## HgTe (space group F-43m), -3% biaxial strain in the (001) plane
LDA results
remark: without LO-TO splitting
highest Γ-point phonon frequency: 128 cm-1
measured: HgTe (zinc blende, F-43m): highest zone-centre phonon 116 cm⁻¹ (film, 1.5 K, resonant Raman scattering)

## BTe (space group P-3m1)
rVV10 results
remark: without LO-TO splitting
highest Γ-point phonon frequency: 977 cm-1

## CoNi2Zn3 (space group P4/mmm)
r²SCAN results
remark: without LO-TO splitting
highest Γ-point phonon frequency: 263 cm-1

## N3Cl (space group Cmc21)
LDA results
remark: without LO-TO splitting
highest Γ-point phonon frequency: 2261 cm-1

## Cu2S (space group P43212)
r²SCAN results
remark: without LO-TO splitting
highest Γ-point phonon frequency: 324 cm-1

## Cd2Be2S3Se (space group Amm2), P = 5 GPa
r²SCAN results
remark: without LO-TO splitting
highest Γ-point phonon frequency: 567 cm-1

## Cd6Te5Se (space group Cm), (010) plane strained biaxially by +2.25%
GGA-PBEsol results
remark: without LO-TO splitting
highest Γ-point phonon frequency: 165 cm-1

## MgVO3 (space group Cmcm), +0.8% biaxial strain in the (100) plane
HSE06 results
remark: without LO-TO splitting
highest Γ-point phonon frequency: 1009 cm-1